First-principles data

r²SCAN run on orthorhombic KGaH2 (Cmcm) finished: lattice parameter along the a axis = 5.389 Å, b-axis lattice constant = 11.81 Å, c-axis length = 4.520 Å, density = 2.559 g cm⁻³, average nearest-neighbor distance ⟨d_NN⟩ = 1.904 Å
r²SCAN+rVV10 run on Co3Cu (I4/mmm) finished: DOS within ~0.2 eV of E_F = 0.845 states/eV per atom, mean Fermi velocity ⟨v_F⟩ = 3.188 10⁵ m/s, spin polarization near the Fermi level = -71.23 %, maximum atom-resolved spin moment = 1.994 Bohr magnetons
PBEsol+DMFT run on rhombohedral AlFeB2O6 (R-3) (remark: not the ground state) finished: largest local d moment surviving at long times in the paramagnet = 4.746 Bohr magnetons, highest instantaneous on-site magnetic moment of the d electrons = 4.769 Bohr magnetons
HSE06 run on stannite Cu2HgGeTe4 (I-42m) finished: electron effective mass m* = 0.05 m₀
PBEsol run on tetragonal ordered Si0.1Ge0.9 (I-4m2) finished: bulk modulus = 70 GPa
r²SCAN run on monoclinic GaAl3N3As (Cm), at 2 GPa finished: DOS within ~0.2 eV of E_F = 0.068 states/eV per atom
PBEsol run on orthorhombic Sc3AlC (Cmmm), in the Sc3AlO lattice (remark: doubtful) finished: λ_ep = 0.282, 300 K electron mean free path = 3.870 nm
GAM run on tetragonal MoPtNi2 (I-4m2) finished: formation energy = -0.09 eV atom⁻¹
PBEsol run on rhombohedral ordered Cd0.6Hg0.4S0.2Se0.8 (R3m) finished: formation energy = -0.43 eV atom⁻¹
MACE-MPA-0 (machine-learned potential) run on tetragonal TiCu2Pt2 (I4/mmm) (remark: doubtful: the cell is unstable against strain in DFT) finished: second-order elastic constant C11 = 145.1 GPa, second-order elastic constant C12 = 181.7 GPa, second-order elastic constant C13 = 150.5 GPa, second-order elastic constant C33 = 265.5 GPa, second-order elastic constant C44 = 68.35 GPa
HSE06 run on LaAlSeS (Pm), +0.8% biaxial strain in the (001) plane (remark: without LO-TO splitting) finished: highest-frequency Γ mode without LO–TO splitting = 329 cm^-1
PBEsol run on orthorhombic TiNbCo4Al2 (Pmm2) finished: bulk modulus = 188 GPa
LDA run on hexagonal Ni6Ge2Si (P-62m), (0001)-plane biaxial strain: -2% finished: DOS within ~0.2 eV of E_F = 0.296 states/eV per atom
PET-OMAD-S (machine-learned potential) run on HfSiO4 (I41/amd), at 5 GPa finished: volume = 10.5 Å³/atom; vs measured: HfSiO4 (I41/amd) at ambient pressure: volume = 10.73 Å³/atom (diffraction)
HSE03 run on trigonal ordered PbGe0.5Sn0.5 (P3m1), (0001)-plane biaxial strain: -2.4% finished: volume = 34.0 Å³/atom
r²SCAN run on monoclinic yttrium sesquisulfide (C2/m) finished: theoretical energy band gap = 2.07 eV; vs measured: Y2S3 (monoclinic, P21/m): band gap = 2.58 eV